Zr₅P₂S₄ [R3̄m], neutral S vacancy (VS) (6-fold site), 33-atom cell | HSE06+D3(BJ) | density of states within about 0.4 eV of the Fermi level: 0.356 states/eV per atom
RhLiNa₂H₆ [Fm3̄m], (110) slab, 7.6 Å film | HSE | calculated band gap: 3.85 eV
Sn₂MnY₆ [P6̄2m], (101̄0) slab, 14.0 Å film | MACE-MPA-0 (machine-learned potential) | surface energy: 0.92 J/m2
trigonal InNa₃Cl₆, (0001) slab, 12.4 Å film | SevenNet-l3i5 (machine-learned potential) | surface energy: 0.06 J/m2
Ti₄Ba₃O₉ [R3̄m], Na-on-Ba substitution (NaBa) (12-fold site), 1 in 6 | GAM | density of states within about 0.4 eV of the Fermi level: 0.330 states/eV per atom | spin polarisation near the Fermi level: 68.31 % | net spin moment of the cell: 6.914 μB | largest spin moment on one atom: 0.796 μB
Ti3Nb3Ge2Si [P-62m] | PET-OMAD-S (machine-learned potential) | lowest optical phonon at the zone centre (negative if imaginary): 137.6 cm⁻¹
Pd₂Ba₃Ge₄ [C2/m], (110) slab, 7.9 Å film | r²SCAN | mean distance to the nearest neighbour: 2.697 Å | distance between the film's outermost nuclei: 6.711 Å | shortest distance between two atoms: 2.408 Å
Mg2Cd2S3Se [R3m] | HSE | calculated widest gap near the Fermi level: 2.261 eV | calculated gap between filled and empty levels: 2.261 eV
Sn₃Ba₄SiGe₄ [P1] | PET-OMat-S (machine-learned potential) | shear modulus (Hill average): 20.00 GPa | Young's modulus (Hill average): 50.79 GPa | highest zone-centre vibration of the computed cell: 253.6 cm⁻¹ | energy of mixing from BaSiGe and BaSnGe in the P2/c structure: 8.299 meV/atom | Poisson's ratio (Hill average): 0.269 | longitudinal speed of sound in a polycrystal: 3.426 km/s
LaHS2 [P21/m] | SevenNet-l3i5 (machine-learned potential) | lowest optical phonon at the zone centre (negative if imaginary): 61.41 cm⁻¹
Au₂InSb [Pm], neutral Au vacancy (VAu) (next to 2 Au, 4 In and 2 Sb), 32-atom cell, from the pure elements | HSE (remark: doubtful: it includes the strain energy of another functional's geometry) | defect formation energy: 0.46 eV
W₃Nb₅ [P4/mmm] | HSE | calculated band gap: 0.00 eV
BaCrO4 [I41/amd], (110) surface, 8.3 Å film | HSE12 | ionization energy: 8.18 eV
K₂S₂O₅ [P2₁/m], H-on-O substitution (HO) (site 1 of 3), 1 in 20 | vdW-DF-C09 (remark: doubtful: it includes the strain energy of another functional's geometry) | substitution energy: 3.51 eV
VHfN₂ [P4/mmm] | r2SCAN+D3(BJ) | volume: 10.2 Å³/atom
P₂Se [P2₁/m], I-on-Se substitution (ISe), 1 in 8 | HSE06+D3(BJ) (remark: doubtful: it includes the strain energy of another functional's geometry) | substitution energy: 0.82 eV
Al₂Ga₃Y [P3̄m1], (112̄0) slab, 9.0 Å film | r2SCAN+SOC (remark: doubtful) | density of states within about 0.2 eV of the Fermi level: 0.594 states/eV per atom
α-plumbic oxide [Pbcn] | r²SCAN | lattice constant a: 5.057 Å | lattice constant b: 5.957 Å | lattice constant c: 5.489 Å; vs expt.: a = 4.948, b = 5.951, c = 5.497 Å (diffraction, on the paper's own axes)
TaCuRb₂Se₄ [Fddd], (010) slab, 13.8 Å film | GGA-PBEsol | surface energy: 0.23 J/m2
Rh₆HfSi₄ [P6̄m2], Co-on-Rh substitution (CoRh) (5-fold site), 1 in 18 | r2SCAN+rVV10 | substitution energy: 0.95 eV
Rb3NaRu2O8 [P-3m1] | GGA-PBEsol | lattice constant a: 6.043 Å | lattice constant c: 7.891 Å
AlGa₂NiRu₂Ti₂Hf [Amm2] | rSCAN (remark: doubtful: it includes the strain energy of another functional's geometry) | energy of formation: -0.63 eV/atom
Bi₂InPd₆, slab cut parallel to the (101̄0) plane, about 13 Å thick (on the ordered crystal's own axes), with Ni for the outermost Pd | r²SCAN | work function: 4.34 eV
Ga₅InTeSeS₄ [Cm] | r2SCAN+D3(BJ) | hole mass (harmonic mean over directions): 0.421 m_e | energy of mixing from InGa5TeSe5 and InGa5TeS5 in the Cm structure: -3.282 meV/atom